lithium aluminate in P6₃/mmc, no. 194 (at a pressure of 12 GPa) was studied in HSE06, where its computed band gap equals 6.09 eV. ordered In₀.₈₇₅Ga₀.₁₂₅Sb in P4̄m2, no. 115 (-1.6% [110] uniaxial strain) was studied in PBEsol, where its volume equals 33.8 Å³/atom. Ga₂Y₂ScN₅ in Imm2, no. 44 was studied in PET-OMAD-S (machine-learned potential), where its shear modulus (Hill average) equals 37.63 GPa, its Young's modulus (Hill average) equals 103.5 GPa, its Poisson's ratio (Hill average) equals 0.375, its longitudinal speed of sound in a polycrystal equals 6.128 km/s, its transverse speed of sound in a polycrystal equals 2.743 km/s and its elastic Debye temperature equals 379.1 K. ordered Hg₀.₇₅Zn₀.₂₅S₀.₂₅Te₀.₇₅ in R3m, no. 160 was studied in Stillinger-Weber (force field), where its bulk modulus equals 49 GPa. Within r2SCAN, ordered BaPdSe₀.₅S₁.₅ in C2, no. 5 (remark: doubtful) is found to have a hole mass (harmonic mean over directions) of 1.221 m_e. Within TM, Ta3Ni4 in I4/mmm (-1% uniaxial strain along [100]) is found to have a density of states within about 0.2 eV of the Fermi level of 0.504 states/eV per atom. Within PBEsol, SrYGa8 in C2/m is found to have a volume of 19.8 Å³/atom. Hf₂MgB₆ in P6/mmm, no. 191 (lattice fixed to that of MgNb₂B₆) was studied in r2SCAN, where its density of states within about 0.2 eV of the Fermi level equals 0.142 states/eV per atom. Within HSE06, VMg₃O₄ in Cmmm, no. 65 is found to have a largest spin moment on one atom of 2.587 μB. Within HSE06, ordered Ga₂Si₁.₅Ge₀.₅O₇ in R3̄m, no. 166 is found to have a formation energy of -2.14 eV/atom. Y₄C₃ in I4̄3d, no. 220 (at a pressure of 3 GPa) was studied in mTASK, where its computed band gap equals 1.07 eV. NiPt₂Co₃ in P3m1, no. 156 (lattice fixed to that of Ru₃Pt₂Ni) was studied in HSE06, where its net magnetic moment equals 1.33 μB/atom. Mo₂Y₅O₁₂ in C2/m, no. 12 (+1.5% [100] uniaxial strain) was studied in r2SCAN, where its largest spin moment on one atom equals 0.338 μB, its energy relative to the unstrained cell equals 2.032 meV/atom and its uniaxial stress, positive in tension equals 3.478 GPa. Within PBEsol, Ni₂CaO₃ in Pmmn, no. 59 (lattice fixed to that of CaCu₂O₃) is found to have a net magnetic moment of 0.04 μB/atom. zircon gadolinium vanadate was studied in HSEsol, where its largest spin moment on one atom equals 6.851 μB. Within MGGAC, Sn₃Bi₂As₆ in R3m, no. 160 is found to have a density of states within about 0.4 eV of the Fermi level of 0.230 states/eV per atom. strontium trisulfide in Aea2, no. 41 (-1.2% (001) biaxial strain) was studied in PBEsol, where its computed band gap equals 0.87 eV. RhCo₄ in I4/m, no. 87 was studied in PBEsol+SOC, where its computed band gap equals 0.00 eV. Within SevenNet-l3i5+D3(BJ) (machine-learned potential), LuGeNO₂ in Imma, no. 74 is found to have a lowest optical phonon at the zone centre (negative if imaginary) of -100.2 cm⁻¹. La₄GeAsTe₂ in P2/m, no. 10 was studied in rMS-RPBEl, where its density of states within about 0.2 eV of the Fermi level equals 0.333 states/eV per atom. Within rVV10, V5WFe4 in P4/mmm is found to have a longitudinal speed of sound in a polycrystal of 5.920 km/s, a transverse speed of sound in a polycrystal of 2.842 km/s and an elastic Debye temperature of 407.9 K. In experiments on CdAs2 (I4122), a = 7.954, c = 4.678 Å and the density is 5.86 g/cm³ (293 K). cadmium diarsenide in I4₁22, no. 98 was studied in HSE06, where its lattice constant a equals 8.059 Å, its lattice constant c equals 4.701 Å, its density equals 5.705 g/cm³, its mean distance to the nearest neighbour equals 2.530 Å, its shortest distance from Cd to its first shell of neighbours equals 2.725 Å and its longest distance from Cd to its first shell of neighbours equals 2.725 Å. ordered Mg₀.₁₂₅Cd₀.₅Zn₀.₃₇₅Te in P3m1, no. 156 was studied in PBEsol, where its volume equals 31.7 Å³/atom. Within TM, In₂Au₃PdCa₂ in P3m1, no. 156 is found to have a density of states within about 0.2 eV of the Fermi level of 0.481 states/eV per atom.